DFT results

HSE06 hybrid DFT predicts that Hg3Cd2ZnS3Te3 [Cm] has a theoretical Eg (direct) of 0.185 eV.
DFT-LDA gives a (11-20)-oriented surface of Bh PtCo [P-6m2] (5.4 Å thick film) (remark: doubtful: it includes the strain energy of another functional's geometry) a surface energy per unit area of 2.59 J/m².
HSE06 hybrid DFT gives a sheet of boron nitride (BN) [P-6m2] (thickness 1 layer) an EA of 0.95 eV. Experimentally, BN (cubic, F-43m) has an electron affinity of -0.3 eV.
DFT-LDA predicts that GaIn2Sb3 [Pm] has a theoretical energy of the lowest unoccupied state relative to the highest occupied state of 0.000 eV.
DFT-LDA predicts that a sheet of 3R-molybdenum disulfide [R3m] (thickness 1 layer) has an EA of 4.38 eV. Measurements on MoS2 (P63/mmc) find an electron affinity of 4 eV.
r2SCAN meta-GGA predicts that a (010)-oriented surface of monoclinic lithium zirconate [C2/c] (4.5 Å thick film) has a theoretical energy gap of 2.20 eV. Experiment gives bulk Li2ZrO3 (C2/c) a smallest direct gap of 5.5 eV (powder, UV-vis diffuse reflectance).
DFT-LDA predicts that a sheet of orthorhombic germanium monosulfide (3-layer slab) has an EA of 3.86 eV. Experiment gives GeS (Pnma) an electron affinity of 4.11 eV (photoemission ionisation energy minus band gap).
DFT (PBEsol) predicts that Te_i^0 in Ge4SSe2Te [R3m] (simulation box of 32 atoms) has a theoretical largest spacing between adjacent energy levels near the Fermi level of 0.356 eV and a theoretical energy of the lowest unoccupied state relative to the highest occupied state of 0.356 eV.
DFT (PBE) gives the (110) surface of Na2HgO2 [I4/mmm] (4.9 Å film) an EA of 2.81 eV.
DFT-LDA predicts that a sheet of ZnCdCl2Br2 [Cm] (2-layer slab) has a cleavage energy of 0.13 J/m².
DFT (PBE) predicts that a (010)-oriented surface of GaAl2P2As [Imm2] (5.9 Å thick film) has an EA of 5.02 eV.
rSCAN predicts that a (10-10)-oriented surface of wurtzite gallium phosphide [P63mc] (13.3 Å thick film) has an EA of 3.92 eV. In experiments on GaP (cubic, F-43m), the electron affinity is 4 eV.
r2SCAN meta-GGA predicts that Ga_In^0 in Ga2InAs3 [Cm] (+0.8% biaxial strain in the (10-10) plane (cubic {211}), 24-atom supercell, referenced to the pure elements) (remark: doubtful: it includes the strain energy of another functional's geometry) has an E_form of -0.22 eV.
r2SCAN meta-GGA gives the (010) surface of Ga2Al3 [C2/m] (5.9 Å film) (remark: doubtful) a mean density of states in a window of roughly ±0.2 eV centred on EF of 0.338 states/eV per atom.
SevenNet-0+D3(BJ) (machine-learned potential) gives S_Se (next to 3 Bi) in Bi2MnSe2Te2 [P1] (site fraction 1/8) a substitutional energy of 0.03 eV.
r2SCAN meta-GGA gives CuAl2-type diiron boride a mean density of states in a window of roughly ±0.4 eV centred on EF of 0.469 states/eV per atom, a spin polarization P close to the Fermi level of -39.78 % and a largest on-site spin moment of 2.417 μB. When it is measured, the ordered moment is 1.9 μB (tetragonal CuAl2-type, for Fe).
vdW-DF-C09 gives a (110)-oriented surface of fcc palladium (16.4 Å thick film) (remark: doubtful: it includes the strain energy of another functional's geometry) a surface energy per unit area of 2.37 J/m². In the lab, Pd (fcc, Fm-3m) shows a mean surface energy of 2.1 J/m².
DFT (PBE) predicts that a (0001)-oriented surface of MnNb2 [P-3m1] (5.7 Å thick film) (remark: doubtful) has an average nearest-neighbor distance ⟨dNN⟩ of 2.551 Å, an extent of the slab's atomic coordinates along the surface normal of 4.243 Å and a minimum distance between any two atoms of 2.404 Å.
PBEsol+D3 gives the (010) surface of GeSi2C2Sn [Cm] (6.9 Å film) an IP of 4.82 eV.
r2SCAN meta-GGA predicts that Ti3TaNbRu5 [Pm] has a mass per unit volume of 10.23 g cm⁻³, an average nearest-neighbor distance ⟨dNN⟩ of 2.672 Å, a cell parameter a of 6.942 Å, a b-axis length of 3.103 Å, a lattice parameter c of 6.954 Å and a conventional-cell β of 90.16 degrees.
DFT (PBE) gives PtRhO4 [Pmmm] a cell parameter a of 3.167 Å, a b-axis length of 6.438 Å, a lattice parameter c of 6.451 Å, a mass per unit volume of 9.139 g cm⁻³, an average nearest-neighbor distance ⟨dNN⟩ of 1.986 Å and an average distance d_avg from Rh to the 6 nearest atoms of 1.999 Å.
PET-OMAD-S (machine-learned potential) gives alpha-CsCl [Pm-3m] a volume of 33.5 Å3/atom. In the lab, it shows a volume of 35.04 Å³/atom (diffraction).
DFT-LDA gives NiCoFe2 [Pmmm] a mean density of states in a window of roughly ±0.2 eV centred on EF of 1.254 states/eV per atom, an average Fermi velocity of 2.556 10⁵ m/s, a spin polarization P close to the Fermi level of -14.06 % and a largest on-site spin moment of 2.357 μB.
r2SCAN meta-GGA gives V_Sr^0 in BST50 (BaSrTi2O6) [R3m] (simulation box of 40 atoms) a theoretical largest spacing between adjacent energy levels near the Fermi level of 2.628 eV and a theoretical energy of the lowest unoccupied state relative to the highest occupied state of 0.000 eV. Experimentally, Ba0.5Sr0.5TiO3 (alloy, Pm-3m) has an optical gap of 3.96 eV (film).